At the SOGGA11 level, As replacing Sb (site 2 of 3) in Y<sub>6</sub>Sb<sub>5</sub>Se (C2/m) (1 of 15 replaced) shows an electronic DOS in a window of about ±0.4 eV centered on the Fermi energy of 0.218 states/eV per atom.
At the r2SCAN level, Li replacing Mg (site 2 of 2) in Mg<sub>2</sub>ScWO<sub>6</sub> (R3) (1 of 8 replaced) shows a substitution energy of -0.15 eV.
According to HISS, a (010)-oriented surface of LaYIrGa (Amm2) (6.2 Å thick film) has a calculated energy band gap of 0.00 eV.
At the BEEF-vdW level, a (101)-oriented surface of Nb<sub>5</sub>Mo<sub>4</sub> (I4/mmm) (12.1 Å thick film) (remark: doubtful: it includes the strain energy of another functional's geometry) shows a surface energy of 2.92 J m-2.
At the rev-vdW-DF2 level, PdPtSb2 (P-3m1) shows an electronic DOS in a window of about ±0.4 eV centered on the Fermi energy of 0.512 states/eV per atom.
According to LDA, a neutral vanadium antisite on the Ga site (site 1 of 2) in V<sub>12</sub>Ga<sub>3</sub>Sn (Pmmm) (32-atom supercell) has an electronic DOS in a window of about ±0.4 eV centered on the Fermi energy of 1.324 states/eV per atom.
According to HISS, a neutral Au interstitial in RbAuI4O12 (P1) (36-atom cell) has a calculated largest E<sub>g</sub> near the Fermi energy of 2.821 eV, a calculated energy of the lowest unoccupied state relative to the highest occupied state of 2.821 eV, a net magnetic moment of the simulation cell (spin only) of 1 μB and a maximum local spin moment of 0.613 μB. Measurements on undoped RbAuI4O12 (C2) find a band gap of 2.5 eV.
According to r2SCAN, a neutral W vacancy in WMo5N6 (R32) (48-atom cell, from the pure elements) has a ΔE<sub>f</sub> of -1.56 eV.
At the PBEsol level, Li replacing Mg in Mg<sub>2</sub>Rh (I4/mcm) (1 of 16 replaced) shows a substitution energy of 0.73 eV.
At the HSE06 level, CeRuSi3 (I4mm) shows an electronic DOS in a window of about ±0.2 eV centered on the Fermi energy of 0.328 states/eV per atom.
According to PET-OMAD-S (machine-learned potential), a neutral Y vacancy (site 3 of 3) in CaY<sub>3</sub>Ag<sub>4</sub> (P4/mmm) (vs. pure elements, 32 atoms/cell) has a ΔE<sub>f</sub> of 2.24 eV.
At the r2SCANh level, Ge substituting for O (site 3 of 3) in SrTa4O11 (P6322) (1 in 22) shows a calculated largest E<sub>g</sub> near the Fermi energy of 2.671 eV and a calculated energy of the lowest unoccupied state relative to the highest occupied state of 1.377 eV.